{"compound": "Sr2CN2F2", "space_group": "P-3m1", "system": "+1% uniaxial strain along [1-100], other dimensions held", "method": "DFT-r2SCAN", "E(ε) − E(0) [meV/atom]": 0.517, "axial stress under uniaxial loading (tensile positive) [GPa]": 0.974}
{"compound": "ZnIn6SnN8", "space_group": "No. 111", "method": "DFT-PBEsol", "formation energy per atom [eV atom⁻¹]": 0.03}
{"compound": "ZrRh2Li", "space_group": "P4/mmm", "system": "+3.6% shear strain between [110] and [001]", "method": "DFT-PBEsol", "density of states within about 0.2 eV of the Fermi energy [states/eV per atom]": 0.453, "⟨vF⟩ [10⁵ m/s]": 5.041, "E(ε) − E(0) [meV/atom]": 4.287, "stress in shear [GPa]": 2.604}
{"compound": "Al2SnSe", "space_group": "No. 122", "system": "biaxially strained by +3% in the (110) plane", "method": "DFT-HSE06", "calculated smallest direct gap [eV]": 1.286}
{"compound": "HfNi2Ga", "space_group": "No. 71", "method": "BEEF-vdW", "density of states within about 0.4 eV of the Fermi energy [states/eV per atom]": 0.664}
{"compound": "Hg2Zn2Se3Te", "space_group": "No. 8", "system": "biaxially strained by +1.2% in the (001) plane", "method": "DFT-r2SCAN", "E(ε) − E(0) [meV/atom]": 1.678, "average in-plane stress (tensile positive) [GPa]": 0.814}
{"compound": "RuTi", "space_group": "No. 166", "measured": "RuTi (Pm-3m): volume 14.42 Å³/atom (diffraction)", "method": "DFT-r2SCAN", "average volume per atom [Å3/atom]": 14.5}
{"compound": "K2BaS2", "space_group": "I4/mmm", "method": "PET-OMat-S (machine-learned potential)", "formation energy per atom [eV atom⁻¹]": -1.15}
{"compound": "10H-SiC", "space_group": "P3m1", "system": "+1% biaxial strain in the (10-10) plane, other dimensions held", "method": "DFT-PBEsol", "E(ε) − E(0) [meV/atom]": 3.656, "average in-plane stress (tensile positive) [GPa]": 5.554}
{"compound": "chalcopyrite AgGaSe2", "space_group": "I-42d", "system": "+2.4% uniaxial strain along [110]", "measured": "unstrained AgGaSe2 (chalcopyrite, I-42d): band gap 1.8 eV (298 K)", "method": "evGW0@r²SCAN", "calculated smallest direct gap [eV]": 1.381}
{"compound": "hexagonal ZnTe", "space_group": "No. 186", "system": "shear strain of +5.4% between the [1-100] and [11-20] directions", "measured": "ZnTe (P63mc): band gap 2.3 eV (nanostructure, micro-photoluminescence of single nanowires at room temperature)", "method": "DD-r²SCANH", "calculated smallest direct gap [eV]": 2.310}
{"compound": "BaScNi2Si2", "space_group": "No. 99", "method": "DFT-HSE06", "lowest optical phonon frequency at Γ (imaginary shown as negative) [cm-1]": 92.62}